Simulation summary

compound	space group	case	theory	cell volume per atom [Å^3/atom]	experiment
Ba3SrHf2S8	C2, No. 5	-	DFT-PBEsol	29	-
MgCd2ZnTe4	R3m, No. 160	-	DFT (LDA)	32	-
TlSe-type InGaTe2	-	under biaxial strain of -1% in the (110) plane	HISS	30	-
FrAgF5	C2/m, No. 12	under biaxial strain of +2% in the (010) plane	DFT-r2SCAN	19	-
InGa2P3	I-4m2	-1.2% biaxial strain in the (001) plane	MS1	22	-
InGa3Al2As6	Pmm2, No. 25	-	DFT-r2SCAN	24	-
V2Se	P4/nmm	-	r2SCAN+rVV10	16	-
Zr3C2N	I4/mmm	-	r2SCAN-L	13	-
NaAgZnSnS4	I-4, No. 82	-	DFT (LDA)	23	-
CaSc2ZrO6	R3	-	rigid-ion Morse (force field)	13	-
Au5Ag	P2/m, No. 10	-	DFT-HSE06	18	-
TaNi2In	Fm-3m, No. 225	-	r2SCAN+rVV10	14	-
chalcopyrite MgSiN2	I-42d, No. 122	-	SOGGA	11	-
zincblende CdSe	-	under biaxial strain of -2% in the (110) plane	DFT (LDA)	27	unstrained CdSe (P63mc): volume = 28.05 Å³/atom (diffraction)
Ta2O5	C2/m, No. 12	pressure: 6 GPa	PET-OMAD-S (machine-learned potential)	13	Ta2O5 (Pmmm) at ambient pressure: volume = 12.73 Å³/atom (diffraction)
PbGe7	P-4m2	-	DFT-PBEsol	25	-
Ga2AlAsS3	Cm, No. 8	-	DFT (LDA)	21	-
RhSn2	Fm-3m, No. 225	under biaxial strain of -2% in the (001) plane	r2SCAN+rVV10	21	unstrained RhSn2 (I4/mcm): volume = 19.25 Å³/atom (diffraction)
Na2PH	I4mm, No. 107	-	DFT-PBEsol	20	-
Hg3STeSe	Cc, No. 9	-	Stillinger-Weber (force field)	29	-
AsF4	P1	at 6 GPa	vdW-DF-C09	11	-
AlN	Fm-3m	-0.8% uniaxial strain along [111]	DFT-PBEsol	8	unstrained AlN (P63mc): volume = 10.43 Å³/atom (diffraction)
MgHg2ZnS4	R3m	-	PBEsol+D3(BJ)	23	-
Sr2Rh	Fm-3m, No. 225	-	optB88-vdW	30	-
PtSn2S5Se	P3m1, No. 156	-	r2SCAN+D3(BJ)	22	-
SrB2PtO6	R-3, No. 148	-	PET-MAD-S 1.6 (machine-learned potential)	12	-
In2SbGaAlAs5	Cm	-	DFT (LDA)	26	-
Lu2GaTe	R-3m, No. 166	-	DFT-r2SCAN	26	-
Nb3Ru4Al	Cmmm	-	DFT-r2SCAN	15	-
CaV2O6	C2/m, No. 12	+0.5% uniaxial deformation along [001]	rev-vdW-DF2	14	-
MgHgGe2As4	I-4, No. 82	-1.2% uniaxial deformation along [001]	r2SCANh	25	-
CrAu2Pd	P4/mmm	-	r2SCAN+rVV10	16	-